| compound | symmetry | system | functional | remark | result | measured |
|---|---|---|---|---|---|---|
| HfSnTe4 | P-3m1 | at 8 GPa | r²SCAN+D3(BJ) | - | a-axis length 3.858 angstrom; lattice constant c 24.73 angstrom; D_calc 8.411 g/cm^3; avg. NN distance r_NN 2.846 angstrom; distance from tin to the closest atom in its first coordination shell 2.857 angstrom; first-shell Sn bond distance (max.) 2.890 angstrom | - |
| NaMgBiI6 | #149 | - | DFT (PBEsol) | - | a-axis length 7.545 angstrom; lattice constant c 7.041 angstrom; D_calc 4.868 g/cm^3; avg. NN distance r_NN 2.959 angstrom | - |
| Y2Cu4As5 | #139 | [110] axis strained uniaxially by +0.8% | DFT (r2SCAN) | - | a-axis length 3.944 angstrom; lattice constant c 25.19 angstrom; D_calc 6.836 g/cm^3; avg. NN distance r_NN 2.602 angstrom; distance from arsenic to the closest atom in its first coordination shell 2.434 angstrom; first-shell As bond distance (max.) 3.033 angstrom | - |
| RuPtPdSi3 | #99 | - | DFT (PBEsol) | - | a-axis length 2.992 angstrom; lattice constant c 9.069 angstrom; D_calc 9.960 g/cm^3; avg. NN distance r_NN 2.578 angstrom | - |
| wurtzite GaSb | P63mc | - | DFT (PBEsol) | - | a-axis length 4.308 angstrom; lattice constant c 7.099 angstrom; D_calc 5.574 g/cm^3; avg. NN distance r_NN 2.643 angstrom; shortest interatomic distance involving Ga 2.643 angstrom | GaSb (zincblende, F-43m): density = 5610 kg/m³ (298 K) |
| HfRhCoGa | #216 | - | DFT (PBEsol) | - | a-axis length 6.126 angstrom; D_calc 11.85 g/cm^3; avg. NN distance r_NN 2.653 angstrom; distance from hafnium to the closest atom in its first coordination shell 2.653 angstrom; first-shell Hf bond distance (max.) 2.653 angstrom | - |
| MnCo4In3 | #166 | +1% (0001) biaxial strain | DFT (PBEsol) | - | a-axis length 4.298 angstrom; lattice constant c 20.86 angstrom; D_calc 9.477 g/cm^3; avg. NN distance r_NN 2.540 angstrom; distance from manganese to the closest atom in its first coordination shell 2.541 angstrom; first-shell Mn bond distance (max.) 2.626 angstrom | - |
| TaCo6Cu | #123 | - | DFT (PBEsol) | - | a-axis length 3.579 angstrom; lattice constant c 7.065 angstrom; D_calc 10.98 g/cm^3; avg. NN distance r_NN 2.476 angstrom; distance from tantalum to the closest atom in its first coordination shell 2.531 angstrom; first-shell Ta bond distance (max.) 2.572 angstrom | - |
| Mn5C2 | #15 | - | DFT (r2SCAN) | - | a-axis length 11.45 angstrom; cell length b 4.437 angstrom; lattice constant c 4.881 angstrom; D_calc 8.069 g/cm^3; avg. NN distance r_NN 1.954 angstrom; interaxial angle β in the conventional cell 97.30 ° | a = 11.672, b = 4.586, c = 5.097 Å (298 K, neutron powder diffraction, on the paper's own axes), density = 7.36 g/cm³ (X-ray) |
| Hf2Ti4NiSb | #6 | +1.6% (100) biaxial strain | DFT (r2SCAN) | - | a-axis length 5.132 angstrom; cell length b 5.245 angstrom; lattice constant c 5.335 angstrom; D_calc 8.427 g/cm^3; avg. NN distance r_NN 2.600 angstrom; distance from titanium to the closest atom in its first coordination shell 2.469 angstrom | - |
| TiVGe | #139 | - | DFT (r2SCAN) | - | a-axis length 3.594 angstrom; lattice constant c 13.94 angstrom; D_calc 6.326 g/cm^3; avg. NN distance r_NN 2.583 angstrom; distance from germanium to the closest atom in its first coordination shell 2.603 angstrom; first-shell Ge bond distance (max.) 2.634 angstrom | - |
| α-N | Pa-3 | at 0.5 GPa | HSE06+D3 | doubtful: the pseudopotential, basis or grid may have caused an error | a-axis length 5.392 angstrom; D_calc 1.187 g/cm^3; relative change in volume ΔV/V_0 -8.099 % | N (α, Pa-3) at ambient pressure: a = 5.661 Å (below -237.6 °C); N2 (solid, Pa-3) at ambient pressure: density = 1.026 g/cm³ (solid at low temperature) |
| LaYNi2Ge4 | #38 | - | DFT (r2SCAN) | - | a-axis length 4.173 angstrom; cell length b 4.217 angstrom; lattice constant c 16.76 angstrom; D_calc 7.159 g/cm^3; avg. NN distance r_NN 2.544 angstrom; distance from lanthanum to the closest atom in its first coordination shell 3.171 angstrom | - |
| C7H8O2Te | #2 | under 4 GPa | r²SCAN+D3(BJ) | - | a-axis length 7.283 angstrom; cell length b 7.629 angstrom; lattice constant c 7.595 angstrom; D_calc 2.645 g/cm^3; avg. NN distance r_NN 1.199 angstrom; distance from oxygen to the closest atom in its first coordination shell 1.238 angstrom | - |
| Hf6NO | #148 | under 3 GPa | DFT (r2SCAN) | - | a-axis length 5.526 angstrom; lattice constant c 15.37 angstrom; D_calc 13.49 g/cm^3; avg. NN distance r_NN 2.215 angstrom; distance from oxygen to the closest atom in its first coordination shell 2.242 angstrom; first-shell O bond distance (max.) 2.242 angstrom | - |
| C18H12CuS12 | #2 | - | r²SCAN+D3(BJ) | - | a-axis length 6.364 angstrom; cell length b 7.268 angstrom; lattice constant c 12.03 angstrom; D_calc 2.098 g/cm^3; avg. NN distance r_NN 1.372 angstrom | - |
| V2GaS4 | #141 | - | DFT (PBEsol) | - | a-axis length 7.010 angstrom; lattice constant c 9.964 angstrom; D_calc 4.068 g/cm^3; avg. NN distance r_NN 2.316 angstrom; distance from vanadium to the closest atom in its first coordination shell 2.408 angstrom; first-shell V bond distance (max.) 2.413 angstrom | - |
| Pd2AuMg | #131 | [110] axis strained uniaxially by +0.5% | DFT (r2SCAN) | - | a-axis length 6.499 angstrom; lattice constant c 6.046 angstrom; D_calc 11.29 g/cm^3; avg. NN distance r_NN 2.719 angstrom; distance from palladium to the closest atom in its first coordination shell 2.687 angstrom; first-shell Pd bond distance (max.) 3.352 angstrom | - |
| NbMoTe4 | #38 | [100] axis strained uniaxially by -0.8% | r²SCAN+rVV10 | - | a-axis length 3.627 angstrom; cell length b 13.94 angstrom; lattice constant c 6.267 angstrom; D_calc 7.330 g/cm^3; avg. NN distance r_NN 2.739 angstrom; distance from niobium to the closest atom in its first coordination shell 2.776 angstrom | - |
| ThMn2Si2 | #139 | 120° spin-spiral state | DFT (PBEsol) | - | a-axis length 3.951 angstrom; lattice constant c 10.24 angstrom; D_calc 8.271 g/cm^3; avg. NN distance r_NN 2.496 angstrom | ThMn2Si2 (ThCu2Si2 type, I4/mmm): a = 4.019, c = 10.483 Å (293 K) |
| MgZr4N5 | #71 | - | DFT (r2SCAN) | - | a-axis length 3.228 angstrom; cell length b 4.534 angstrom; lattice constant c 16.09 angstrom; D_calc 6.476 g/cm^3; avg. NN distance r_NN 2.264 angstrom; distance from magnesium to the closest atom in its first coordination shell 2.267 angstrom | - |
| MoPt | #51 | -1.5% (001) biaxial strain | DFT (r2SCAN) | - | a-axis length 4.409 angstrom; cell length b 2.688 angstrom; lattice constant c 5.008 angstrom; D_calc 16.29 g/cm^3; avg. NN distance r_NN 2.688 angstrom; distance from platinum to the closest atom in its first coordination shell 2.688 angstrom | MoPt (Pmma): a = 4.475, b = 2.729, c = 4.914 Å (on the paper's own axes); unstrained MoPt (phase not stated): density = 15.7 g/cm³ (approximate) |
| Co2CrGaO6 | R3 | +0.8% biaxial strain in the (0001) plane | DFT (PBEsol) | - | a-axis length 4.896 angstrom; lattice constant c 13.05 angstrom; D_calc 6.172 g/cm^3; avg. NN distance r_NN 1.912 angstrom; distance from chromium to the closest atom in its first coordination shell 1.933 angstrom; first-shell Cr bond distance (max.) 1.966 angstrom | - |
| BaCaTi2O6 | #38 | - | DFT (r2SCAN) | - | a-axis length 7.818 angstrom; cell length b 5.578 angstrom; lattice constant c 5.617 angstrom; D_calc 5.004 g/cm^3; avg. NN distance r_NN 2.039 angstrom; distance from calcium to the closest atom in its first coordination shell 2.461 angstrom | - |